Calculated properties

crystal  symmetry  system  functional  remark  result  experiment
ordered CdSn<sub>0.5</sub>Si<sub>0.5</sub>As<sub>2</sub>  I-42m, tetragonal  +3.6% uniaxial deformation along [100], cell otherwise fixed  GGA-PBEsol  -  density of states within about 0.2 eV of the Fermi level 0.125 states/eV per atom; energy relative to the unstrained cell 7.977 meV/atom; uniaxial stress, positive in tension 2.700 GPa  -
Ir<sub>3</sub>Ga<sub>2</sub>Al  P4/mmm, tetragonal  -  LDA  doubtful: the average over energy may be far from the value at the Fermi level itself, and can even change the other way  density of states within about 0.2 eV of the Fermi level 0.370 states/eV per atom  -
TiZrGe  P4/nmm, tetragonal  in the unit cell of TiVGe  HSE06  doubtful: the average over energy may be far from the value at the Fermi level itself, and can even change the other way  density of states within about 0.2 eV of the Fermi level 0.409 states/eV per atom  -
NbRu2Ni  P4/mmm  -  LDA  -  density of states within about 0.2 eV of the Fermi level 0.861 states/eV per atom; mean Fermi velocity 4.189 10⁵ m/s  -
CeAu2Cd  Fm-3m  -  rev-vdW-DF2  -  density of states within about 0.2 eV of the Fermi level 2.042 states/eV per atom; mean Fermi velocity 1.945 10⁵ m/s; spin polarisation near the Fermi level 49.52 %; largest spin moment on one atom 0.498 μB  -
ordered Ba<sub>0.5</sub>Sr<sub>0.5</sub>Ir<sub>2</sub>Ge<sub>2</sub>  Cmmm, orthorhombic  in the unit cell of SrCaIr<sub>4</sub>Ge<sub>4</sub>  HISS  -  density of states within about 0.2 eV of the Fermi level 0.208 states/eV per atom  -
Mg2ScZrAu2Cu2  P-4m2  -  r²SCAN  -  density of states within about 0.2 eV of the Fermi level 0.546 states/eV per atom  -
NiCo<sub>4</sub>Pd  P2/m, monoclinic  -  optB88-vdW  -  density of states within about 0.2 eV of the Fermi level 0.916 states/eV per atom; spin polarisation near the Fermi level -66.83 %; largest spin moment on one atom 1.678 μB  -
Y<sub>2</sub>TiNbSi<sub>2</sub>  P-4m2, tetragonal  -  r2SCAN+D3(BJ)-ATM  doubtful: the cells may be in different spin or electronic states, so their differences needn't come from the stated change  density of states within about 0.2 eV of the Fermi level 0.635 states/eV per atom  -
La<sub>2</sub>Cr<sub>2</sub>O<sub>3</sub>S<sub>2</sub>  I4/mmm, tetragonal  -  rev-vdW-DF2+SOC  not the ground state  density of states within about 0.2 eV of the Fermi level 0.415 states/eV per atom; largest spin moment on one atom 3.336 μB; largest orbital moment on one atom, in size 0.033 μB  -
MoCo<sub>8</sub>  I4/mmm, tetragonal  -  HSE06  -  density of states within about 0.2 eV of the Fermi level 0.361 states/eV per atom; spin polarisation near the Fermi level 9.94 %; largest spin moment on one atom 2.151 μB  -
Ni<sub>2</sub>Al<sub>3</sub>  P6<sub>3</sub>/mmc, hexagonal  in the unit cell of Ni<sub>2</sub>Si<sub>3</sub>  r²SCAN  -  density of states within about 0.2 eV of the Fermi level 0.469 states/eV per atom  -
L10 FePt  P4/mmm  -  r2SCAN-L  -  density of states within about 0.2 eV of the Fermi level 0.656 states/eV per atom; mean Fermi velocity 4.990 10⁵ m/s; spin polarisation near the Fermi level -46.39 %; largest spin moment on one atom 3.045 μB  ordered moment = 2.8 μB (for Fe, by neutron diffraction, on a bulk sample)
YNb<sub>2</sub>B<sub>6</sub>  P6/mmm, hexagonal  -  PBEsol+SOC  -  density of states within about 0.2 eV of the Fermi level 0.239 states/eV per atom  -
NiSe<sub>2</sub> (nickel diselenide)  P-3m1, trigonal  (0001) in-plane biaxial strain of +2.4%, no out-of-plane cell relaxation  HISS+SOC  -  density of states within about 0.2 eV of the Fermi level 0.358 states/eV per atom; mean Fermi velocity 4.824 10⁵ m/s  -
Ta<sub>2</sub>Pt  I4/mcm, tetragonal  -  HSE06  -  density of states within about 0.2 eV of the Fermi level 0.481 states/eV per atom  -